Simulation summary

## F2 Pt1 S2 [C2/m]
optB88-vdW results
average volume per atom: 19.1 A^3/atom

## C6H4FNO2 [P1], at 2 GPa
PET-OMat-S+D3(BJ) (machine-learned potential) results
average volume per atom: 8.9 A^3/atom

## Ba2 Ir1 O6 Sc1 [I4/mmm]
DFT-r2SCAN results
average volume per atom: 13.6 A^3/atom

## Co5 Ta3 [Cmmm], -1.2% uniaxial strain along [010]
DFT-r2SCAN results
average volume per atom: 12.9 A^3/atom

## Co2 Hf1 Ni1 Si5 [P3m1], +0.8% uniaxial strain along [0001]
DFT-r2SCAN results
average volume per atom: 13.8 A^3/atom

## LiCdInTe2Se [P1], P1 order with 56% unlike pairs
DFT-HSE06 results
average volume per atom: 31.4 A^3/atom

## C6 K2 N6 Pt1 [P-31m]
DFT-PBEsol results
average volume per atom: 21.2 A^3/atom
measured: volume 21.02 Å³/atom (296 K, diffraction)

## Sc1 Te1 [P6_3/mmc]
DFT (LDA) results
average volume per atom: 23.6 A^3/atom
measured: volume 24.71 Å³/atom (293 K, diffraction)

## Br4 C4 S3 [P-1], -0.75% biaxial strain in the (010) plane
r²SCAN+D3(BJ)-ATM results
average volume per atom: 22.9 A^3/atom

## B6 Nb5 [Cmmm], -1% biaxial strain in the (001) plane
DFT-r2SCAN results
average volume per atom: 10.7 A^3/atom

## Co6 Nb1 W1 [P-3m1]
PET-OMat-S (machine-learned potential) results
average volume per atom: 11.8 A^3/atom

## γ-MoC [P-6m2]
DFT-r2SCAN results
average volume per atom: 10.4 A^3/atom

## MgGa2O4 [Cmce]
MS1 results
average volume per atom: 11.0 A^3/atom

## Ir4 Mn5 [I4/mmm], at 3 GPa
DFT-PBEsol results
remark: not the ground state; doubtful
average volume per atom: 12.6 A^3/atom

## PtHg7 [Fm-3m]
MACE-MPA-0 (machine-learned potential) results
average volume per atom: 23.0 A^3/atom

## Sr3SiO [Pnma], -1.2% biaxial strain in the (001) plane
DFT-r2SCAN results
average volume per atom: 25.4 A^3/atom
measured: unstrained Sr3SiO (Pnma): volume 25.54 Å³/atom (diffraction)